* ordered GeSe0.25Te0.75 (Pmc21): evGW0@r2SCAN computed lowest direct bandgap 0.539 eV
* Al2B4As3PSb2 (Cm): HSE06 computed lowest direct bandgap 1.279 eV, hole effective mass (harmonic mean over directions) 0.272 m0
* SnTe (I4/mmm), lattice fixed to that of PbTe: LDA (remark: doubtful: the gap is so narrow that the bands may be crossed or inverted) computed lowest direct bandgap 0.631 eV [observed: unstrained SnTe (rock-salt, Fm-3m): band gap 0.3 eV (0 K, direct)]
* Zr3S5Se (P3m1): TM (remark: doubtful: the gap is so narrow that the bands may be crossed or inverted) computed lowest direct bandgap 0.857 eV
* C3H6N8 (P-1), at p = 0.5 GPa: DD-RSH-CAM computed lowest direct bandgap 7.082 eV
* K2LiGaF6 (Fm-3m): HSE06 computed lowest direct bandgap 8.823 eV
* RbHgTlCl6 (P312): BLYP computed lowest direct bandgap 2.093 eV
* Si2CP4 (Aea2), [010], [100] shear strain component = +5.4%: HSE06 computed lowest direct bandgap 1.239 eV, strain energy per atom 1.440 meV/atom, shear stress component 0.420 GPa
* AgAlSe2 (P-4m2), -3% biaxial strain in the (001) plane: AM05 computed lowest direct bandgap 0.826 eV [observed: unstrained AgAlSe2 (I-42d): band gap 2.55 eV]
* Sr2AgAuO4 (C2/m): LDA computed lowest direct bandgap 1.508 eV
* ordered CaCd0.5Zn0.5OS (P3m1): r2SCAN+rVV10 computed lowest direct bandgap 2.440 eV
* Sc4AlSiNO8 (P21/c): BLYP computed lowest direct bandgap 3.653 eV
* Pb2ZrTiO6 (P4/mmm): GW (G₀W₀@r2SCAN) computed lowest direct bandgap 2.944 eV, median optical transition energy E_med 7.169 eV
* ZrGeO4 (Cmmm): PBEsol computed lowest direct bandgap 1.345 eV
* BaCdAsF (P4/nmm), -0.75% uniaxial strain along [001]: DD-RSH-CAM computed lowest direct bandgap 1.875 eV
* SbSeI (Pnma), (001) in-plane biaxial strain of +2.25%, no out-of-plane cell relaxation: HSE06@PBE computed lowest direct bandgap 2.061 eV
* C6H10O3 (P32): evGW@r2SCAN computed lowest direct bandgap 9.189 eV
* Li6PO5I (F-43m): QSGW computed lowest direct bandgap 9.199 eV
* Ca3GeO (Imma), +2% axial strain in the [100] direction: HSE03 computed lowest direct bandgap 0.412 eV [observed: unstrained Ca3GeO (Imma): band gap 0.8 eV (powder, diffuse reflectance)]
* NaBaCoH6 (F-43m), +2.25% shear strain between [110] and [001]: LC-ωPBE computed lowest direct bandgap 9.701 eV, strain energy per atom 0.281 meV/atom, shear stress component 0.325 GPa
* AlHf2NbO8 (I-4m2), (001) in-plane biaxial strain of -2.4%: PBEsol computed lowest direct bandgap 2.539 eV
* orthorhombic SnSe (Pnma): HSE06 computed lowest direct bandgap 1.412 eV, median optical transition energy E_med 3.449 eV [observed: smallest direct gap 1.3 eV (bulk)]
* thiourea (CH4N2S) (Pnma), +2.4% axial strain in the [001] direction: OFR2 computed lowest direct bandgap 3.586 eV
* Mg2Zn5S5Se2 (Cm): r2SCAN computed lowest direct bandgap 2.552 eV
* C4H6N2Se3 (P21/c), on the lattice of C4H6N2S3: HSE12 computed lowest direct bandgap 3.456 eV, hole effective mass (harmonic mean over directions) 2.875 m0
* Sc2CF2 (R-3m), +2.25% shear strain between [11-20] and [0001]: B1WC computed lowest direct bandgap 2.411 eV
* Kr (Im-3m): WC computed lowest direct bandgap 7.410 eV [observed: Kr (Fm-3m): band gap 11.6 eV (exciton series limit in absorption and reflection)]
* ordered In0.4Ga0.6As0.8Sb0.2 (R3m): SOGGA11-X computed lowest direct bandgap 1.538 eV
* La2Hf2O5Se2 (I4/mmm): TASK computed lowest direct bandgap 2.951 eV
* AuCuO (P21/m), +1% biaxial strain in the (100) plane: HSE06 computed lowest direct bandgap 1.511 eV
* C3Br5AuClN (P21/m): DSH (remark: doubtful: the cell's symmetry or starting geometry may have kept it from a lower structure) computed lowest direct bandgap 5.411 eV
* Ga2Se3 (P61): MS2 computed lowest direct bandgap 1.422 eV [observed: Ga2Se3 (α, sphalerite, F-43m): smallest direct gap 2.1 eV]